First-principles data

C15 TaV2, +1% strain applied along the [001] axis by DFT-r2SCAN → volume per atom 14.9 A^3/atom; vs lab value: unstrained TaV2 (Fd-3m): volume 15.29 Å³/atom (diffraction)
LiBF4 (space group Cmcm) by DFT-r2SCAN → calculated smallest direct gap 9.826 eV
beta-lithium sulphate (space group #14) by HSE06@PBE → calculated E_gap 7.92 eV
monoclinic TaNbV2N4 (space group #6), +0.75% strain applied along the [100] axis by DFT-PBE → density of states N(E) averaged over approximately EF ± 0.4 eV 0.171 states/eV per atom, energy relative to the unstrained structure 0.897 meV per atom, longitudinal stress in uniaxial tension (+) or compression (−) 4.075 GPa
monoclinic C2Si3O10 (space group #5) by HSE06@PBE → calculated E_gap 7.78 eV
orthorhombic InGa2AlSb4 (space group #25), under biaxial strain of -1.5% in the (100) plane by HSE06@PBE → calculated smallest direct gap 0.863 eV
trigonal WZrSe2Te2 (space group #156), cell parameters taken from WMoSe2Te2 by DFT-r2SCAN → density of states N(E) averaged over approximately EF ± 0.2 eV 0.418 states/eV per atom
tetragonal AlAsO4 (aluminium arsenate) (space group #82), -3% strain along [001], no Poisson relaxation by r2SCAN+D3(BJ) → calculated smallest direct gap 5.263 eV
tetragonal Sr2Hf2O5Te (space group #97), external pressure of 2 GPa by DFT-PBEsol → volume per atom 16.2 A^3/atom
tetragonal ordered Hf0.75Ti0.25O2 (space group #121) by DFT-PBE → average electron effective mass 3.03 m_e
rhombohedral MgZn4S3Se2 (space group #160), +1.2% strain applied along the [1-100] axis by AM05 → average electron effective mass 0.15 m_e
GaAl2AsSb2 (space group Pm) by HSE06@PBE → calculated E_gap 1.03 eV
hexagonal Mo3ReS4Se4 (space group #187), ε_biax = +2% in the (0001) plane, all other strains zero by PBE+D3(BJ) → density of states N(E) averaged over approximately EF ± 0.4 eV 0.240 states/eV per atom, near-EF spin polarization 6.66 %, energy relative to the unstrained structure 8.660 meV per atom, mean in-plane stress (negative in compression) 3.887 GPa
WMoN2 (space group P3m1), +2% biaxial strain in the (10-10) plane by rVV10 → volume per atom 12.3 A^3/atom
orthorhombic CdSb (cadmium monoantimonide) (space group #61), under biaxial strain of +0.75% in the (001) plane by DFT (LDA) → energy relative to the unstrained structure 0.740 meV per atom, mean in-plane stress (negative in compression) 0.677 GPa
monoclinic AlGaV2Se8 (space group #5), ε_biax = +1.5% in the (001) plane, all other strains zero by r2SCAN+D3(BJ)-ATM (remark: doubtful: it includes the strain energy of another functional's geometry) → energy relative to the unstrained structure -2.066 meV per atom
cubic ScPb2BiO6 (space group #225) by HSEsol → calculated E_gap 3.26 eV
trigonal Gd2O2Se (gadolinium oxyselenide) (space group #164) by DFT-HSE06 → maximum local spin moment 6.852 μB
Cd2PCl, 2D form, in-plane uniaxial ε = +1.6%, ⊥ shortest lattice translation by DFT-PBE (remark: doubtful) → work function 4.58 eV
fcc elemental silver by EAM (force field) → volume per atom 17.1 A^3/atom; vs lab value: volume 17.06 Å³/atom (diffraction)
Bi2Te3, sheet by PBE+D3(BJ) → ΔHf -0.14 eV per atom
hexagonal BN (boron nitride) (space group #187) by DFT (LDA) → VRH shear modulus G 101.3 GPa, polycrystalline Young's modulus (Hill) 247.9 GPa, stiffness matrix element C11 943.1 GPa, stiffness matrix element C12 230.4 GPa, stiffness matrix element C13 0.70 GPa; vs lab value: BN (cubic, F-43m): shear modulus 409 GPa (isotropic average); BN (phase not stated): Young's modulus 83 GPa (ceramic, hot-pressed, 5% porosity)
trigonal ordered ZnS0.5Se0.5 (space group #156), under biaxial strain of -0.8% in the (0001) plane by PET-OMat-S (machine-learned potential) → volume per atom 21.7 A^3/atom
TiF (space group P42/mmc), at 10 GPa by MACE-MPA-0 (machine-learned potential) (remark: doubtful: it relaxed to a cell whose proportions differ from the given one's by over 8%) → volume per atom 12.1 A^3/atom
hexagonal diamond Sn (space group P63/mmc) by MACE-MPA-0 (machine-learned potential) → min. optical phonon freq. at Γ (imag. as negative) 38.46 cm⁻¹
ordered PbS0.5Se0.5, 2D form, uniaxially strained by +4% along a shortest lattice vector, transverse dimensions unchanged by MACE-MPA-0 (machine-learned potential) → energy relative to the unstrained structure 9.157 meV per atom, uniaxial stress (tension positive) 1.479 N/m
tetragonal SbSe3 (space group #123), shear strain of +3.6% between the [001] and [100] directions by DFT-PBE (remark: doubtful) → ⟨vF⟩ 10.49 10⁵ m/s
monoclinic LiNiTiO4 (space group #15) by PBE+U → ΔHf -2.36 eV per atom
L12 YPt3 (space group #221) by DFT (LDA) (remark: doubtful) → density of states N(E) averaged over approximately EF ± 0.2 eV 0.646 states/eV per atom, ⟨vF⟩ 4.247 10⁵ m/s
hcp cobalt metal (space group #194) by DFT-PBEsol (remark: doubtful) → ⟨vF⟩ 3.458 10⁵ m/s
cubic In (indium metal) (space group #221) by DFT (LDA) → volume per atom 26.5 A^3/atom; vs lab value: In (I4/mmm): volume 25.49 Å³/atom (diffraction)
InScSe3 (space group P63/mmc) by PW91 → compression modulus 55 GPa